Calculated properties

With DFT (r2SCAN), we obtain for Magnéli phase Ti₉O₁₇ (+1% equibiaxial strain in (010)) a cell parameter a of 5.571 Å, a b of 7.098 Å, a unit-cell parameter c of 14.89 Å, a calculated density of 4.228 g/cm3, an average nearest-neighbour interatomic distance of 1.905 Å and a minimum distance from O to its nearest neighbors of 1.832 Å. In experiments on Ti9O17 (P-1), a = 5.524 Å (X-ray diffraction, on the paper's own axes).
Calculations on Mn2Fe3Ga4 [P-3m1] (at 12 GPa) with DFT (r2SCAN) yield a cell parameter a of 4.082 Å, a unit-cell parameter c of 7.595 Å, a calculated density of 8.431 g/cm3, an average nearest-neighbour interatomic distance of 2.464 Å and an average distance from the Ga site to its 14 nearest neighbors of 2.676 Å.
Calculations on SnSeO [P31] with DFT (r2SCAN) yield a cell parameter a of 6.170 Å, a unit-cell parameter c of 6.920 Å, a calculated density of 4.667 g/cm3, an average nearest-neighbour interatomic distance of 2.147 Å, a minimum distance from Sn to its nearest neighbors of 1.961 Å and a largest Sn–ligand distance in the first coordination shell of 1.978 Å.
With hybrid DFT (HSE06), we obtain for AgAuZnSiS₄ [I4̄] (+1% equibiaxial strain in (001)) a cell parameter a of 5.352 Å, a unit-cell parameter c of 11.70 Å, a calculated density of 5.217 g/cm3, an average nearest-neighbour interatomic distance of 2.272 Å, a minimum distance from S to its nearest neighbors of 2.143 Å and a largest S–ligand distance in the first coordination shell of 2.551 Å.
With r2SCAN+D3(BJ), we obtain for In₂TeSe [P3m1] a cell parameter a of 4.176 Å, a unit-cell parameter c of 17.29 Å, a calculated density of 5.548 g/cm3 and an average nearest-neighbour interatomic distance of 2.741 Å.
Calculations on thortveitite-type indium disilicate (-0.8% strain applied along the [001] axis) with hybrid DFT (HSE06) yield a cell parameter a of 6.651 Å, a b of 8.680 Å, a unit-cell parameter c of 4.680 Å, a calculated density of 5.015 g/cm3, an average nearest-neighbour interatomic distance of 1.714 Å and a minimum distance from Si to its nearest neighbors of 1.609 Å. When In2Si2O7 (C2/m) is measured, a = 6.626, b = 8.604, c = 4.707 Å (single crystal, 300 K, single-crystal X-ray diffraction, on the paper's own axes). When unstrained In2Si2O7 (C2/m) is measured, the density is 5112 kg/m³.
Calculations on CsMnC3N3 [Fm-3m] (-0.75% uniaxial strain along [111]) with DFT (PBEsol) yield a cell parameter a of 9.961 Å, a calculated density of 3.575 g/cm3, an average nearest-neighbour interatomic distance of 1.570 Å, a minimum distance from N to its nearest neighbors of 1.186 Å, a largest N–ligand distance in the first coordination shell of 1.186 Å and a mean strain normal to the load axis of 0.340 %.
Calculations on Sc₄AsS₄ [I4/m] with DFT (r2SCAN) yield a cell parameter a of 8.363 Å, a unit-cell parameter c of 5.227 Å, a calculated density of 3.479 g/cm3 and an average nearest-neighbour interatomic distance of 2.596 Å.
Calculations on Al₂GeSe [I4̄2d] (-1.6% equibiaxial strain in (001)) with hybrid DFT (HSE06) yield a cell parameter a of 5.634 Å, a unit-cell parameter c of 11.75 Å, a calculated density of 3.660 g/cm3, an average nearest-neighbour interatomic distance of 2.450 Å, a minimum distance from Ge to its nearest neighbors of 2.423 Å and a largest Ge–ligand distance in the first coordination shell of 2.423 Å.
With r2SCAN+D3(BJ), we obtain for VSCl [C2/m] a cell parameter a of 11.87 Å, a b of 3.242 Å, a unit-cell parameter c of 5.713 Å, a calculated density of 3.603 g/cm3, an average nearest-neighbour interatomic distance of 2.335 Å and a β (conventional cell) of 96.57 degrees.
Calculations on Mn₂FePtNi₈ [Cm] (+0.8% equibiaxial strain in (100)) with DFT (PBEsol) yield a cell parameter a of 8.663 Å, a b of 5.071 Å, a unit-cell parameter c of 6.196 Å, a calculated density of 10.13 g/cm3, an average nearest-neighbour interatomic distance of 2.479 Å and a minimum distance from Pt to its nearest neighbors of 2.503 Å.
With hybrid DFT (HSE06), we obtain for Ba₄Mg₄AsP₃O₂ [Amm2] (-4.5% equibiaxial strain in (010)) a cell parameter a of 5.874 Å, a b of 6.185 Å, a unit-cell parameter c of 15.98 Å, a calculated density of 4.841 g/cm3, an average nearest-neighbour interatomic distance of 2.482 Å and a minimum distance from O to its nearest neighbors of 2.132 Å.
With DFT (r2SCAN), we obtain for VNi [P4/nmm] a cell parameter a of 2.947 Å, a unit-cell parameter c of 5.446 Å, a calculated density of 7.697 g/cm3 and an average nearest-neighbour interatomic distance of 2.426 Å.
Calculations on Cu₂CdO₄ [I4₁/a] with DFT (r2SCAN) yield a cell parameter a of 5.662 Å, a unit-cell parameter c of 9.389 Å, a calculated density of 6.698 g/cm3 and an average nearest-neighbour interatomic distance of 1.914 Å.
Calculations on Eu3Nd4Hg3 [P63mc] with PBE+U yield a cell parameter a of 10.88 Å and a unit-cell parameter c of 6.710 Å.
With DFT (PBEsol), we obtain for TaMnIr2 [Pmmm] (at 8 GPa) (remark: not the ground state) a cell parameter a of 3.736 Å, a b of 3.836 Å, a unit-cell parameter c of 3.846 Å, a calculated density of 18.68 g/cm3, an average nearest-neighbour interatomic distance of 2.677 Å and a minimum distance from Mn to its nearest neighbors of 2.677 Å.
Calculations on Ta₂WVTe₈ [P3m1] (-0.8% equibiaxial strain in (0001)) with r2SCAN+rVV10 yield a cell parameter a of 3.608 Å, a unit-cell parameter c of 28.25 Å, a calculated density of 8.434 g/cm3, an average nearest-neighbour interatomic distance of 2.753 Å, a minimum distance from V to its nearest neighbors of 2.710 Å and a largest V–ligand distance in the first coordination shell of 2.711 Å.
Calculations on Al2SeSCl2 [Pm] (-2.4% uniaxial strain along [010]) with HSE06+D3 yield a cell parameter a of 6.428 Å, a b of 3.614 Å, a unit-cell parameter c of 6.448 Å, a calculated density of 2.615 g/cm3, an average nearest-neighbour interatomic distance of 2.168 Å and a minimum distance from S to its nearest neighbors of 2.297 Å.
With DFT (r2SCAN), we obtain for Nb₂Mo₅ [I4/mmm] (+0.8% strain applied along the [110] axis) a cell parameter a of 3.192 Å, a unit-cell parameter c of 22.37 Å, a calculated density of 9.696 g/cm3, an average nearest-neighbour interatomic distance of 2.736 Å, a minimum distance from Nb to its nearest neighbors of 2.766 Å and a largest Nb–ligand distance in the first coordination shell of 2.810 Å.
With DFT (r2SCAN), we obtain for orthorhombic rhodium germanide a cell parameter a of 5.658 Å, a b of 3.328 Å, a unit-cell parameter c of 6.425 Å, a calculated density of 9.638 g/cm3, an average nearest-neighbour interatomic distance of 2.475 Å and a minimum distance from Rh to its nearest neighbors of 2.475 Å. In the lab, RhGe (Pnma) shows a = 5.704, b = 3.215, c = 6.504 Å (orthorhombic MnP-type, Pnma setting, single crystal X-ray diffraction, on the paper's own axes) and a density of 9.7 g/cm³ (orthorhombic).
Calculations on SnPbSi₄CGe₅ [R3] with DFT (PBEsol) yield a cell parameter a of 6.714 Å, a unit-cell parameter c of 19.61 Å, a calculated density of 5.293 g/cm3 and an average nearest-neighbour interatomic distance of 2.257 Å.
Calculations on 1T-VSe2 [P-3m1] (at 0.5 GPa) with r2SCAN+D3(BJ) yield a cell parameter a of 3.395 Å, a unit-cell parameter c of 6.023 Å, a calculated density of 5.771 g/cm3 and an average nearest-neighbour interatomic distance of 2.486 Å. As measured, VSe2 (CdI2 type (C6), P-3m1) at ambient pressure has a = 3.36, c = 6.13 Å.
With DFT (r2SCAN), we obtain for TiTa₇ [P4/mmm] (-1% strain applied along the [001] axis) a cell parameter a of 4.694 Å, a unit-cell parameter c of 6.513 Å, a calculated density of 15.21 g/cm3, an average nearest-neighbour interatomic distance of 2.854 Å, a minimum distance from Ti to its nearest neighbors of 2.862 Å and a largest Ti–ligand distance in the first coordination shell of 2.862 Å.
With DFT (r2SCAN), we obtain for Co₅Ga₆ [Immm] (-2% strain applied along the [100] axis) a cell parameter a of 3.935 Å, a b of 5.625 Å, a unit-cell parameter c of 12.06 Å, a calculated density of 8.867 g/cm3, an average nearest-neighbour interatomic distance of 2.420 Å and a minimum distance from Ga to its nearest neighbors of 2.395 Å.